| crystal | symmetry | system | measured | functional | result |
|---|---|---|---|---|---|
| ErNiAl4 | Cmcm | - | - | r2SCAN | atomic volume 17 Å³/atom |
| Co7Ir | Fm-3m | - | - | r2SCAN | bulk modulus K 212 GPa |
| CsSbS2 | P21/c | - | - | r²SCAN+rVV10 | crystallographic density Dx 4.12 g/cm3; signed distance to the hull of all other phases (positive above) -24 meV/atom; cohesive energy of the solid 3.32 eV per atom |
| LiNi5 | C2/m | - | - | r2SCAN | magnetic moment per atom 0.5 Bohr magnetons per atom |
| M-type gadolinium tantalate | - | - | saturation moment per atom 1.147 μB (powder, saturating magnetisation at 2 K and 9 T) | r2SCAN | largest site-resolved magnetic moment 6.87 μ_B; saturation magnetisation μ_0M_s 0.00 T; lowest energy among non-FM spin configurations, referenced to FM -1 meV per magnetic atom |
| CdBe2Se3 | Fdd2 | - | - | r²SCAN+rVV10 | crystallographic density Dx 5.00 g/cm3; signed distance to the hull of all other phases (positive above) 46 meV/atom; cohesive energy of the solid 3.69 eV per atom |
| C15 YRh2 | - | (100)-oriented surface | - | r2SCAN | surface energy σ 1.9 J/m^2 |
| Sc2HfSe4 | Cmmm | - | - | Ziman's formula (on r²SCAN's electron-phonon coupling, with PBEsol's spin-orbit correction) | r2SCAN phonon-limited temperature coefficient of resistivity α at 300 K with any correction for spin-orbit coupling 0.349 % per K |
| ZnV2O4 | I41/a | - | - | r²SCAN+U | E_f -2.3 eV per atom |
| Ag3SbSe2S2 | C2 | - | - | HSE06 | atomic volume 26 Å³/atom |
| Ba8Y4CuW3O24 | I4/mmm | - | - | r²SCAN+U | magnetic moment per atom 0.0 Bohr magnetons per atom |
| Li2Pt3Ge | R-3m | - | - | r2SCAN | crystallographic density Dx 11.50 g/cm3; signed distance to the hull of all other phases (positive above) 18 meV/atom; cohesive energy of the solid 4.63 eV per atom; DOS at the Fermi level 0.25 per eV per atom |